{"formula": "Sn₂Pb₂P₂BrCl", "sg": "P2/m", "xc": "PBE", "volume per atom [Å³/atom]": 28.3}
{"formula": "vacancy-ordered double perovskite rubidium hexachlorostannate(IV)", "xc": "PET-OMat-S (machine-learned potential)", "volume per atom [Å³/atom]": 31.7, "experimental value": "volume 28.94 Å³/atom (diffraction)"}
{"formula": "Ni₂GeSi", "sg": "Pmn2₁", "xc": "MACE-MPA-0 (machine-learned potential)", "volume per atom [Å³/atom]": 12.8}
{"formula": "WMo₂", "sg": "Fmmm", "xc": "PW91", "volume per atom [Å³/atom]": 16.0}
{"formula": "Na2PdF4", "sg": "P21/c", "xc": "r²SCAN", "volume per atom [Å³/atom]": 13.6}
{"formula": "AuAl", "sg": "P2₁/m", "xc": "PBE", "volume per atom [Å³/atom]": 17.6}
{"formula": "Ga₃Al₃As₄P₂", "sg": "P1", "xc": "r²SCAN", "volume per atom [Å³/atom]": 22.0}
{"formula": "NaLi₃F₄", "sg": "Pm3̄m", "xc": "PBE+D3", "volume per atom [Å³/atom]": 9.5}
{"formula": "CuInGe₂O₆", "sg": "R3", "xc": "PBE", "volume per atom [Å³/atom]": 11.3}
{"formula": "Mg₂Hg₂STe₃", "sg": "Pmm2", "xc": "r²SCAN", "volume per atom [Å³/atom]": 31.8}
{"formula": "rock-salt strontium monoselenide", "xc": "r²SCAN+D3(BJ)", "volume per atom [Å³/atom]": 30.4, "experimental value": "volume 30.23 Å³/atom (diffraction)"}
{"formula": "In₅GaAl₄P₁₀", "sg": "Pm", "xc": "MACE-MPA-0+D3(BJ) (machine-learned potential)", "volume per atom [Å³/atom]": 22.9}
{"formula": "KLiTiN2", "sg": "P-4m2", "xc": "PBEsol", "volume per atom [Å³/atom]": 15.1}
{"formula": "InAlPAs", "sg": "Pmn2₁", "xc": "r²SCAN", "volume per atom [Å³/atom]": 24.2}
{"formula": "Sc₂InN₃", "sg": "P2₁/m", "xc": "PBEsol", "volume per atom [Å³/atom]": 11.6}
{"formula": "wurtzite cadmium(II) telluride", "xc": "Stillinger-Weber (force field)", "volume per atom [Å³/atom]": 34.0, "experimental value": "CdTe (F-43m): volume 34.01 Å³/atom (diffraction)"}